First-principles data

Co₃Zn₄ (R3̄m, #166) was studied in r2SCAN meta-GGA, where its spin polarisation near the Fermi level equals -53.26 %, its largest spin moment on one atom equals 2.057 μB, its Poisson's ratio (Hill average) equals 0.325, its longitudinal speed of sound in a polycrystal equals 4.816 km/s, its transverse speed of sound in a polycrystal equals 2.450 km/s and its elastic Debye temperature equals 352.9 K.
When ZnV2O4 (Fd-3m) at ambient pressure is measured, the density is 5100 kg/m³. When ZnV2O4 (I41/amd) at ambient pressure is measured, a = 5.953, c = 8.374 Å (1.8 K, neutron powder diffraction). Within DFT (PBEsol), tetragonal spinel ZnV₂O₄ (at 4 GPa) is found to have a lattice constant a of 5.812 Å, a lattice constant c of 8.334 Å, a density of 5.456 g/cm³, a mean distance to the nearest neighbour of 1.938 Å, a shortest distance from O to its first shell of neighbours of 1.919 Å and a longest distance from O to its first shell of neighbours of 2.007 Å.
GdCoPbSi₂ (C2, #5) was studied in HISS (remark: doubtful: it includes the strain energy of another functional's geometry), where its energy relative to the I4mm order equals -5.102 meV/atom.
tetragonal CHN was studied in rev-vdW-DF2, where its electron effective mass equals 1.07 electron masses.
In the lab, unstrained Al4SiC4 (P63mc) shows a volume of 11.20 Å³/atom (298 K, diffraction). alpha-Al₄SiC₄ (-2% uniaxial strain along [0001]) was studied in DFT (PBEsol), where its volume equals 11.1 Å³ per atom.
Within SOGGA, AgNCO (P1̄, #2) (remark: doubtful: it includes the strain energy of another functional's geometry) is found to have a formation energy of 0.37 eV per atom.
Cu₈Ga (I4/mmm, #139) (+2% uniaxial strain along [001]) was studied in PET-OMat-S (machine-learned potential), where its volume equals 12.2 Å³ per atom.
Ni3AuSn3 (Cm) was studied in r2SCAN meta-GGA, where its density of states within about 0.2 eV of the Fermi level equals 0.465 states/eV per atom.
Within HLE17, Zr₅SSe₉ (P3m1, #156) is found to have an electron effective mass of 0.63 electron masses.
Pb₂S₃ (C2/c, #15) was studied in PET-OMAD-S (machine-learned potential), where its volume equals 24.6 Å³ per atom.
Co₅Pd₄Ni (P3m1, #156) (+1% uniaxial strain along [1-100]) was studied in DFT (PBEsol), where its volume equals 12.3 Å³ per atom.
In the lab, C14H9I (Pnma) at ambient pressure shows a volume of 11.48 Å³/atom (293 K, diffraction). Within rVV10, C14H9I (Pnma) (at 3 GPa) is found to have a volume of 9.7 Å³ per atom.
Within r2SCAN meta-GGA, SiGeC₂ (P3m1, #156) (at 4 GPa) is found to have a hole mass (harmonic mean over directions) of 0.558 m_e.
In₆GaSb₇ (R3, #146) was studied in r2SCAN0, where its theoretical smallest direct gap equals 1.109 eV.
Within r2SCAN meta-GGA, Ba2Zn7Ge (P-4m2) is found to have a theoretical band gap of 0.00 eV.
Within r2SCAN meta-GGA, BaCd₃O₄ (Cmmm, #65) is found to have a volume of 15.0 Å³ per atom.
Within PET-OMat-S+D3(BJ) (machine-learned potential), In₂Ga₃As₃Sb₂ (R3m, #160) (+0.75% uniaxial strain along [0001]) is found to have a volume of 27.7 Å³ per atom.
SbPOCl8 (Pnma) (at 1 GPa) was studied in N12-SX, where its theoretical smallest direct gap equals 3.337 eV.
Mg2Zr2Sc (I4/mmm) was studied in DFT (PBEsol), where its density of states within about 0.2 eV of the Fermi level equals 0.863 states/eV per atom, its shear modulus (Hill average) equals 34.82 GPa, its Young's modulus (Hill average) equals 88.52 GPa, its elastic constant C11 equals 108.4 GPa, its elastic constant C12 equals 39.96 GPa and its elastic constant C13 equals 49.24 GPa.
Within B3LYP, In₂GaAl₂As₅ (I4̄m2, #119) is found to have a theoretical smallest direct gap of 1.610 eV.
NaGaP (C2/m, #12) was studied in DFT (PBEsol), where its lowest optical phonon at the zone centre (negative if imaginary) equals 98.50 cm⁻¹.
Within HSE06 hybrid DFT, LuSiO (R3̄m, #166) is found to have a theoretical smallest direct gap of 1.656 eV, a hole mass (harmonic mean over directions) of 0.620 m_e and a median energy of the optical transitions of 4.654 eV.
Within PET-OMat-S (machine-learned potential), TiMoSi₂C₄ (P3m1, #156) is found to have a volume of 11.8 Å³ per atom.
Within vdW-DF3-opt2, Pt₂S₃Te (P3m1, #156) is found to have a formation energy of -0.39 eV per atom.
KBaMo6S6 (P-6) was studied in PET-OMAD-S (machine-learned potential), where its volume equals 20.3 Å³ per atom.
NbSn₂ (Fddd, #70) (+1.6% biaxial strain in the (001) plane) was studied in r2SCAN meta-GGA, where its density of states within about 0.4 eV of the Fermi level equals 0.507 states/eV per atom, its energy relative to the unstrained cell equals 6.886 meV/atom and its mean in-plane stress, positive in tension equals 3.085 GPa.
VRu7 (Fm-3m) was studied in r2SCAN meta-GGA, where its formation energy equals 0.00 eV per atom.
HfTi₄S₁₀ (P3̄m1, #164) was studied in HSE12, where its theoretical band gap equals 1.09 eV.
Within r2SCAN meta-GGA, D022-type trinickel aluminide is found to have a volume of 11.0 Å³ per atom.
Within r2SCAN meta-GGA, Sc₃Ni₂Si₄ (C2/m, #12) is found to have a density of states within about 0.2 eV of the Fermi level of 0.427 states/eV per atom.
Within PET-OMat-S (machine-learned potential), Ti4IrNi3 (R-3m) (remark: without LO-TO splitting) is found to have a highest zone-center phonon of 261 cm⁻¹.
Within HSE06 hybrid DFT, Lu2TeS (R-3m) is found to have a density of states within about 0.2 eV of the Fermi level of 0.229 states/eV per atom, a mean Fermi velocity of 4.175 10⁵ m/s, a shear modulus (Hill average) of 35.29 GPa, a Young's modulus (Hill average) of 92.72 GPa, an elastic constant C11 of 126.5 GPa and an elastic constant C12 of 60.69 GPa.